With MS-B86bl, we obtain for Sc3BC3 (#123) a V/N of 12.6 Å3/atom. With DFT (PBEsol), we obtain for ZrPtSn (F-43m) (+3% uniaxial strain along [001]) a V/N of 21.4 Å3/atom. With r²SCAN+D3(BJ), we obtain for TaReS2Se2 (P3m1) a V/N of 19.8 Å3/atom. With PET-OMat-S (machine-learned potential), we obtain for ordered Sn0.25Si0.75 (#187) a V/N of 23.9 Å3/atom. Calculations on Nb3CuAg (#107) with PET-OMat-S (machine-learned potential) yield a V/N of 17.0 Å3/atom. Calculations on TaNb2N (#65) with MS1 yield a V/N of 14.8 Å3/atom. With PET-OMat-S (machine-learned potential), we obtain for wurtzite ZnSe (#186) (ε_[11-20] = +1%, uniaxial) a V/N of 23.8 Å3/atom. Experimentally, unstrained ZnSe (P63mc) has a volume of 22.39 Å³/atom (diffraction). Calculations on Ba3Lu2O7 (#139) (6 GPa) with DFT (PBEsol) yield a V/N of 15.5 Å3/atom.